{"compound": "La5YO9", "space_group": "R3", "system": "+2.4% biaxial strain in the (0001) plane", "method": "DFT (PBE)", "lattice constant a [Å]": 6.910, "lattice constant c [Å]": 17.88, "density [g/cm³]": 6.248, "mean distance to the nearest neighbour [Å]": 2.392, "shortest distance from La to its first shell of neighbours [Å]": 2.350, "longest distance from La to its first shell of neighbours [Å]": 2.801}
{"compound": "trigonal Ga5BN4Sb2", "space_group": "P3m1, trigonal", "method": "r2SCAN meta-GGA", "volume [Å³ per atom]": 15.4}
{"compound": "Ge4SSe2Te", "space_group": "Pm", "system": "+1% uniaxial strain along [010]", "method": "rev-vdW-DF2", "hole mass (harmonic mean over directions) [m_e]": 0.652, "energy relative to the unstrained cell [meV/atom]": 0.381, "uniaxial stress, positive in tension [GPa]": 0.507}
{"compound": "rock-salt potassium iodide", "method": "DFT (PBEsol)", "static dielectric constant": 5.5, "measured": "static permittivity 5.1 (cubic)"}
{"compound": "CoNiSi2", "space_group": "P4/mmm", "system": "on the lattice of CoPdSi2", "method": "r2SCAN meta-GGA", "net magnetic moment [μB per atom]": 0.22}
{"compound": "orthorhombic La2Pd7Ni2Sb3", "space_group": "Cmcm, orthorhombic", "method": "DFT (PBE)", "formation energy [eV per atom]": -0.64}
{"compound": "CuPt-ordered InGaAs2", "system": "+1% biaxial strain in the (0001) plane", "method": "MACE-MPA-0 (machine-learned potential)", "energy relative to the unstrained cell [meV/atom]": 1.769, "mean in-plane stress, positive in tension [GPa]": 1.041}
{"compound": "tetragonal In4BPAs4", "space_group": "I4mm, tetragonal", "method": "DFT (PBE)", "formation energy [eV per atom]": 0.20}
{"compound": "RuCo11", "space_group": "Pmm2", "system": "-2% biaxial strain in the (001) plane", "method": "DFT (PBE)", "lattice constant a [Å]": 2.470, "lattice constant b [Å]": 11.92, "lattice constant c [Å]": 4.437, "density [g/cm³]": 9.525, "mean distance to the nearest neighbour [Å]": 2.438, "shortest distance from Co to its first shell of neighbours [Å]": 2.418}
{"compound": "trigonal PdAgCuBi", "space_group": "P3m1, trigonal", "system": "on the lattice of PdAgCuIn", "method": "LAK", "density of states within about 0.2 eV of the Fermi level [states/eV per atom]": 0.299}
{"compound": "Sr2TiNbO6", "space_group": "P4/mmm", "system": "+2.4% biaxial strain in the (110) plane", "method": "WC", "volume [Å³ per atom]": 13.0}
{"compound": "trigonal In8N5P3", "space_group": "P3m1, trigonal", "method": "MS2", "remark": "doubtful: it includes the strain energy of another functional's geometry", "formation energy [eV per atom]": 0.10}
{"compound": "hexagonal Nb2MoN3", "space_group": "P-6m2, hexagonal", "system": "+1.5% uniaxial strain along [1-100]", "method": "r2SCAN meta-GGA", "mean transverse strain [%]": -0.371}
{"compound": "AuTe2I", "space_group": "Pmma", "system": "+1.5% shear strain between [010] and [100]", "method": "r2SCAN meta-GGA", "mean distance to the nearest neighbour [Å]": 2.889, "shortest distance from Au to its first shell of neighbours [Å]": 2.710, "longest distance from Au to its first shell of neighbours [Å]": 2.716}
{"compound": "monoclinic CoNiCu", "space_group": "C2, monoclinic", "system": "-3% biaxial strain in the (010) plane", "method": "DFT (PBEsol)", "lattice constant a [Å]": 4.151, "lattice constant b [Å]": 7.639, "lattice constant c [Å]": 4.145, "density [g/cm³]": 9.693, "mean distance to the nearest neighbour [Å]": 2.397, "shortest distance from Co to its first shell of neighbours [Å]": 2.382}
{"compound": "monoclinic LaYLu2O6", "space_group": "Pm, monoclinic", "system": "-1% uniaxial strain along [100]", "method": "PET-OMAD-S (machine-learned potential)", "volume [Å³ per atom]": 13.8}
{"compound": "cubic double perovskite strontium chromium rhenium oxide", "method": "revTPSS", "remark": "doubtful: it includes the strain energy of another functional's geometry", "formation energy [eV per atom]": -2.30}
{"compound": "rhombohedral ScGaSb2", "space_group": "R-3m, rhombohedral", "method": "PW91", "calculated band gap [eV]": 0.00}
{"compound": "L10 NiCu", "system": "+1.5% biaxial strain in the (100) plane", "method": "DFT-LDA", "remark": "without LO-TO splitting", "highest zone-center phonon frequency [cm⁻¹]": 285}
{"compound": "orthorhombic Hf2WVO8", "space_group": "Cmmm, orthorhombic", "system": "+2% biaxial strain in the (100) plane", "method": "r2SCAN meta-GGA", "lattice constant a [Å]": 6.661, "lattice constant b [Å]": 6.898, "lattice constant c [Å]": 6.406, "density [g/cm³]": 8.120, "mean distance to the nearest neighbour [Å]": 1.983, "shortest distance from Hf to its first shell of neighbours [Å]": 2.033}
{"compound": "In2CN", "space_group": "R-3m", "method": "DFT-LDA", "formation energy [eV per atom]": 0.67}
{"compound": "trigonal CaMg2Bi2", "space_group": "P-3m1, trigonal", "system": "-1% uniaxial strain along [1-100]", "method": "DFT (PBEsol)", "volume [Å³ per atom]": 29.3, "measured": "unstrained CaMg2Bi2 (P-3m1): volume 29.57 Å³/atom (173 K, diffraction)"}
{"compound": "rhombohedral Bi2RuFeO6", "space_group": "R3, rhombohedral", "system": "+3% uniaxial strain along [0001]", "method": "DFT (PBE)", "volume [Å³ per atom]": 13.0}
{"compound": "cubic BaZrO3", "space_group": "Pm-3m", "system": "+1.6% biaxial strain in the (110) plane", "method": "DFT-LDA", "lowest optical phonon at the zone centre (negative if imaginary) [cm⁻¹]": 79.42, "mean electronic relative permittivity": 4.925, "measured": "unstrained BaZrO3 (Pm-3m): electronic permittivity 4"}
{"compound": "orthorhombic Mo5B6", "space_group": "Cmmm, orthorhombic", "system": "+1.5% biaxial strain in the (001) plane", "method": "r2SCAN meta-GGA", "density of states within about 0.4 eV of the Fermi level [states/eV per atom]": 0.374}
{"compound": "2H-SiGe", "method": "r2SCAN meta-GGA", "longitudinal speed of sound in a polycrystal [km/s]": 6.610, "transverse speed of sound in a polycrystal [km/s]": 4.031, "elastic Debye temperature [K]": 477.4}
{"compound": "rutile-type zinc(II) fluoride", "system": "-1.5% uniaxial strain along [001]", "method": "PBE+D3", "remark": "doubtful", "hole mass (harmonic mean over directions) [m_e]": 3.070}
{"compound": "rhombohedral In3BP2As2", "space_group": "R3m, rhombohedral", "method": "DFT (PBE)", "bulk modulus [GPa]": 61}
{"compound": "Cd4HfSnO8", "space_group": "P2/m", "system": "+1% biaxial strain in the (010) plane, other dimensions held", "method": "DFT (PBE)", "mean distance to the nearest neighbour [Å]": 2.163, "shortest distance from Cd to its first shell of neighbours [Å]": 2.273, "longest distance from Cd to its first shell of neighbours [Å]": 2.757}
{"compound": "TiMoN", "space_group": "F222", "method": "optB86b-vdW", "density of states within about 0.4 eV of the Fermi level [states/eV per atom]": 0.610}
{"compound": "cubic Pb3SnO", "space_group": "Pm-3m, cubic", "method": "r2SCAN meta-GGA", "remark": "without LO-TO splitting", "highest zone-center phonon frequency [cm⁻¹]": 69}
{"compound": "Cs2OsBr6", "space_group": "Fm-3m", "method": "MACE-MPA-0 (machine-learned potential)", "lowest optical phonon at the zone centre (negative if imaginary) [cm⁻¹]": 27.74}